Experimentally, unstrained NbLiO3 (R-3) has a volume of 11.26 Å³/atom (diffraction).
Q: What does GGA-PBEsol give for ilmenite-type NbLiO3 (biaxial ε_∥ = -1.5%, (0001) plane)?
A: The atomic volume is 10.8 A^3/atom.

Task: estimate the PBE+D3(BJ) result for ordered NbS1.5Se0.5 (Pm).
Answer: atomic volume 19.1 A^3/atom

Task: estimate the SevenNet-0+D3(BJ) (machine-learned potential) result for ordered K0.5Li0.5BiO3 (R32).
Answer: atomic volume 13.9 A^3/atom

Q: What does DFT-LDA give for ZnSiN2 (P3m1) (P = 4.5 GPa)?
A: The atomic volume is 9.9 A^3/atom.

Task: estimate the GGA-PBEsol result for GeSi2 (Imm2).
Answer: atomic volume 20.8 A^3/atom

In experiments on AlNi (Pm-3m), the volume is 11.96 Å³/atom (diffraction).
Task: estimate the PET-OMat-S (machine-learned potential) result for β-AlNi.
Answer: atomic volume 12.0 A^3/atom

Q: What does GGA-PBE give for ordered CdSe0.5Te0.5 (R-3m) (under uniaxial strain of +2.4% in the [0001] direction)?
A: The atomic volume is 26.4 A^3/atom.

Task: estimate the GGA-PBE result for ordered Ga0.5Al0.5N (P3m1) (biaxial ε_∥ = +1%, (0001) plane).
Answer: atomic volume 11.4 A^3/atom